Calculated properties

wurtzite CdS, (10-10) face, 10.7 Å thick film / PBE+D3(BJ) / CBM depth below vacuum 4.39 eV [measured: CdS (wurtzite, P63mc): electron affinity 4.73 eV]
Al₂ScN₃ (space group No. 186), neutral N monovacancy (V_{N}) (next to 4 Al), cell size N_atoms = 48 / r2SCAN+rVV10 (remark: doubtful) / total magnetization of the cell 0.184 μB / largest atomic spin magnetic moment 0.012 μB
InSc₂YN₄ (space group No. 160), neutral Y monovacancy (V_{Y}), cell size N_atoms = 32 / r2SCAN+rVV10 (remark: doubtful) / total magnetization of the cell 0.462 μB / largest atomic spin magnetic moment 0.201 μB
BiBa₂Sb₂ (space group No. 12) / GGA-PBEsol / electronic DOS in a window of about ±0.4 eV centered on the Fermi energy 0.407 states/eV per atom
Bi₂Sb₂S₃Te₃ (space group No. 8), freestanding sheet, 2-layer / HSE06 hybrid DFT (remark: doubtful: the run may have ended in a false, metastable or unconverged electronic or spin state) / CBM depth below vacuum 4.80 eV
Al₂GaInSeS₅ (space group No. 6) / PET-OMat-S (machine-learned potential) / highest Γ-point phonon frequency of the simulation cell 502.9 cm^-1 / enthalpy of mixing ΔH_mix from the Pm end members InGaAl₂Se₆ and InGaAl₂S₆ 8.459 meV per atom
SnSi₃O₈ (space group No. 65), Ag-on-Si substitution (Ag_{Si}) (site 2 of 2), 1 in every 6 substituted / r2SCAN meta-GGA (remark: doubtful) / total magnetization of the cell 0.500 μB / largest atomic spin magnetic moment 0.165 μB
Sn₂MgGe₃O₆ (space group No. 25) / DFT-LDA (remark: doubtful: it includes the strain energy of another functional's geometry) / enthalpy of mixing ΔH_mix from the Pmm2 end members MgSn₅O₆ and MgGe₅O₆ 7.762 meV per atom
InSb (space group No. 59), (010) face, 6.1 Å thick film / r2SCAN+D3(BJ) (remark: doubtful: it includes the strain energy of another functional's geometry) / E_surf 0.48 J/m2
Ga₂GeSiO₇ (space group No. 8), (010) face, 4.1 Å thick film / HSE06@PBE / calculated minimum direct band gap 2.126 eV
AlAgSSe (space group No. 9), (010) face, 4.1 Å thick film / r2SCAN meta-GGA / calculated minimum direct band gap 3.225 eV
NiPdGe₂ (space group No. 31), (100) face, 7.1 Å thick film / PW91 / work function φ 4.39 eV
Ge₄Si (space group No. 12), (001) face, 16.5 Å layer with hydrogen surface passivation / HSE06@PBE / calculated minimum direct band gap 1.411 eV [measured: Si0.2Ge0.8 (hexagonal (lonsdaleite, 2H) random alloy, P63/mmc): band gap 0.57 eV (nanostructure, 4 K, photoluminescence)]
Pb₃SSeTe (space group No. 156), (11-20) face, 8.6 Å thick film / GGA-PBE / calculated energy band gap 1.03 eV
Al₄GaP₅ (space group No. 8), Ge-on-Al substitution (Ge_{Al}) (site 1 of 2), 1 in every 12 substituted / r2SCAN meta-GGA / unit-cell edge length a 6.706 Å / b-axis length 19.32 Å / unit-cell edge length c 3.890 Å / avg. dopant–NN distance (4 neighbors) 2.401 Å / ΔV_atom/V_atom 0.091 %
GaCuS₂ (space group No. 156) / SevenNet-0 (machine-learned potential) / ΔE_f -0.51 eV/atom
Zr₂CN (space group No. 123), (110) face, 6.9 Å thick film / GGA-PBEsol / nearest-neighbor distance averaged over all atoms 2.247 Å / film thickness t from the outermost nuclear positions 4.695 Å / shortest interatomic distance 2.178 Å
Cd2SeS (space group P-4m2) / GGA-PBEsol / calculated energy band gap 0.68 eV
cubic KNaTiF6 (space group F-43m, no. 216), Rb incorporated on the K sublattice, substitution level 1/4 / PET-OMat-S (machine-learned potential) / substitutional energy 0.01 eV
ScYO₃ (space group No. 2), neutral antisite Y on the Sc sublattice (Y_{Sc}), relative to the pure elements, supercell of 30 atoms / r2SCAN meta-GGA / energy of formation -0.15 eV
AlHf₃N (space group No. 63), C-on-N substitution (C_{N}), 1 in every 6 substituted / GGA-PBEsol / substitutional energy 2.05 eV
PbBr₂ (space group No. 186), freestanding sheet, 2-layer / GGA-PBEsol / ionisation energy 6.71 eV
TaNbC₂ (space group No. 123), (110) face, 6.7 Å thick film / GGA-PBE / work function φ 3.49 eV
Zr₂HfN₃ (space group No. 164), (10-10) face, 11.2 Å thick film / DFT-LDA / electronic DOS in a window of about ±0.2 eV centered on the Fermi energy 0.382 states/eV per atom
HfZrCl₆ (space group No. 162) / rev-vdW-DF2 / unit-cell edge length a 6.301 Å / unit-cell edge length c 5.978 Å / mass density 3.898 g/cm3 / nearest-neighbor distance averaged over all atoms 2.517 Å / mean separation ⟨d⟩ between chlorine and its 2 closest neighbors 2.533 Å
Zr₆CN₅ (space group No. 12) / PET-MAD-S 1.6 (machine-learned potential) / ΔE_f -1.86 eV/atom
VTa₂C₃ (space group No. 139), (110) face, 8.7 Å thick film / WC (remark: doubtful: it includes the strain energy of another functional's geometry) / E_surf 1.67 J/m2
GaInSe₂ (space group No. 160) / PET-MAD-S 1.6+D3(BJ) (machine-learned potential) (remark: without LO-TO splitting) / highest Γ-point phonon frequency 268 cm^-1
HfZrGe2 (space group Pmmn), (100) surface, 7.9 Å film / optB88-vdW (remark: doubtful: it includes the strain energy of another functional's geometry) / E_surf 1.68 J/m2
cubic BAs, (110) face, 8.4 Å thick film / GGA-PBEsol / E_surf 1.71 J/m2
ZnCdSSe (space group No. 156), Al-on-Zn substitution (Al_{Zn}), 1 in every 9 substituted / GGA-PBE / unit-cell edge length a 4.113 Å / unit-cell edge length c 6.834 Å / avg. dopant–NN distance (4 neighbors) 2.385 Å / ΔV_atom/V_atom 1.240 %
WCaO₄ (space group No. 88), (001) face, 5.8 Å thick film / HSE06@PBE / CBM depth below vacuum 2.67 eV